When the (110) surface of zinc-blende AlAs (F-43m) (18.1 Å film) is calculated with HSE06, the theoretical band gap is 1.62 eV. As measured, bulk AlAs (cubic, F-43m) has a band gap of 2.16 eV (indirect).
We ran HSE06 on β-SbO2(100) surface (8.7 Å slab) and found that its theoretical band gap is 0.00 eV. Measurements on bulk SbO2 (Pna21) find a band gap of 3.26 eV (powder, UV-vis absorption at room temperature).
We ran r2SCAN+D3(BJ) on a free-standing 2D crystal of 2H-WSSe (4-layer) (remark: doubtful) and found that its electron work function is 5.84 eV.
When ferroelectric LiNbO3 (R3c) is calculated with PBEsol, the low-frequency dielectric constant is 38.6. As measured, LiNbO3 (R3c) has a static permittivity of 28 (single crystal, along polar axis).
When δ-WN(11-20) surface (7.1 Å slab) is calculated with PBEsol, the surface energy is 2.15 J/m².
We ran WC on Nb2W4Mo (Fmm2) and found that its electronic DOS in a window of about ±0.4 eV centered on the Fermi energy is 0.484 states/eV per atom.
When a neutral Ga-on-B antisite in calcite-type GaBO3 (R-3c) (40-atom cell) is calculated with PBE, the theoretical widest gap in the density of states around EF is 3.551 eV and the theoretical energy gap between occupied and unoccupied states is 3.551 eV.
When a P_S center (site 1 of 2) in 4H-ZnS (1 in every 16 substituted) is calculated with HSE03, the theoretical widest gap in the density of states around EF is 2.798 eV and the theoretical energy gap between occupied and unoccupied states is 0.000 eV. As measured, undoped ZnS (4H, P63mc) has a band gap of 3.85 eV.
When Ti4MoWNi2Si8 (Cm) is calculated with PBEsol, the theoretical band gap is 0.00 eV.
We ran PBE on ordered Ga0.6Al0.4Sb(100) surface (I-4m2) (4.4 Å slab) and found that its theoretical minimum direct band gap is 0.998 eV. Experimentally, Ga0.6Al0.4Sb (alloy, F-43m) has a band gap of 1.16 eV (300 K, cast ingot, p-type 8.6e17 to 2.8e18 cm-3, optical).
We ran PBEsol on the (11-20) surface of In5As4Sb (R3m) (6.6 Å film) and found that its average nearest-neighbor distance is 2.652 angstrom, its slab thickness d between the centres of the outermost atoms is 5.247 angstrom and its minimum nearest-neighbour distance is 2.616 angstrom.
When a Hf_Y center (site 1 of 2) in yttrium scandium indium nitride (Y2ScInN4) (P2/m) (1 in every 8 substituted) is calculated with vdW-DF, the theoretical widest gap in the density of states around EF is 0.794 eV and the theoretical energy gap between occupied and unoccupied states is 0.000 eV.